DFT results

Sc2IrO6 [P42/mnm]
functional: DFT-PBEsol
formation enthalpy: -2.26 eV atom⁻¹

Ga$_{4}$As$_{2}$PBi [P$\bar{4}$2m, no. 111]
functional: DFT-HSE06
formation enthalpy: -0.30 eV atom⁻¹

CuLa$_{2}$Si [R3m, no. 160]
functional: DFT-PBEsol
formation enthalpy: -0.41 eV atom⁻¹

La2Sb [P4/nmm]
functional: rev-vdW-DF2
remark: doubtful: it includes the strain energy of another functional's geometry
formation enthalpy: -0.88 eV atom⁻¹
experiment: La2Sb (I4/mmm): formation enthalpy -293.8 kJ/mol, or -1.015 eV/atom (300 K, direct-reaction isoperibol calorimetry)

Ti2RhSi2 [P4/mbm]
functional: MACE-MPA-0 (machine-learned potential)
formation enthalpy: -0.87 eV atom⁻¹

In5As4Sb [Imm2]
functional: r²SCAN+SOC
remark: doubtful: it includes the strain energy of another functional's geometry
formation enthalpy: -0.35 eV atom⁻¹

HfScN$_{2}$ [R$\bar{3}$m, no. 166]
functional: DFT-r2SCAN
formation enthalpy: -2.12 eV atom⁻¹

Mo$_{2}$TiHf$_{5}$C$_{4}$N$_{4}$ [C2, no. 5]
functional: PET-OMAD-S (machine-learned potential)
formation enthalpy: -1.18 eV atom⁻¹

Al$_{4}$GaN$_{5}$ [Immm, no. 71]
functional: DFT-PBEsol
formation enthalpy: -1.11 eV atom⁻¹

AlTi$_{4}$CN$_{2}$ [P6$_{3}$/mmc, no. 194]
functional: DFT (LDA)
remark: doubtful: it includes the strain energy of another functional's geometry
formation enthalpy: -1.54 eV atom⁻¹

Cs2K4I5Br [Amm2]
functional: DFT-PBEsol
formation enthalpy: -1.66 eV atom⁻¹

Zn$_{4}$Se$_{3}$Te [I$\bar{4}$2m, no. 121]
functional: DFT-r2SCAN
formation enthalpy: -0.77 eV atom⁻¹

MnLiKCl$_{6}$ [P312, no. 149]
functional: DFT-HSE06
formation enthalpy: -1.41 eV atom⁻¹

Hg$_{2}$Cu$_{4}$SiGeS$_{4}$Se$_{4}$ [P1, no. 1]
functional: DFT-r2SCAN
formation enthalpy: -0.38 eV atom⁻¹

Mo$_{5}$NbCN$_{5}$ [Pm, no. 6]
functional: DFT-PBEsol
formation enthalpy: -0.62 eV atom⁻¹

AuBaO$_{2}$ [P6$_{3}$/mmc, no. 194]
functional: mBEEF
remark: doubtful: it includes the strain energy of another functional's geometry
formation enthalpy: -1.63 eV atom⁻¹

Ni$_{2}$RhSc$_{3}$Si$_{2}$Ge [Pm, no. 6]
functional: LAK
remark: doubtful: it includes the strain energy of another functional's geometry
formation enthalpy: -0.84 eV atom⁻¹

Bi$_{4}$Ag$_{4}$Pb$_{3}$Ca [Cm, no. 8]
functional: DFT-r2SCAN
remark: doubtful: it includes the strain energy of another functional's geometry
formation enthalpy: -0.10 eV atom⁻¹

Cu$_{2}$Ir [P$\bar{3}$m1, no. 164]
functional: PET-OMat-S (machine-learned potential)
formation enthalpy: 0.06 eV atom⁻¹

HgNaRb$_{2}$F$_{6}$ [I4/m, no. 87]
functional: r²SCAN+SOC
remark: doubtful: it includes the strain energy of another functional's geometry
formation enthalpy: -2.34 eV atom⁻¹

Pd2Zn5 [P4/mbm]
functional: OFR2
remark: doubtful: it includes the strain energy of another functional's geometry
formation enthalpy: -0.31 eV atom⁻¹

tetragonal germanium(IV) sulfide [I$\bar{4}$2d, no. 122]
functional: r²SCAN-L
formation enthalpy: -0.39 eV atom⁻¹
experiment: GeS2 (phase not stated): formation enthalpy -125.4 kJ/mol, or -0.4332 eV/atom (298 K)

AuIr$_{2}$Lu$_{3}$Mg$_{3}$ [P$\bar{6}$2m, no. 189]
functional: DFT-r2SCAN
formation enthalpy: -0.74 eV atom⁻¹

HfTi2Te6 [P-31m]
functional: PET-MAD-S 1.6 (machine-learned potential)
remark: doubtful: it includes the strain energy of another functional's geometry
formation enthalpy: -0.88 eV atom⁻¹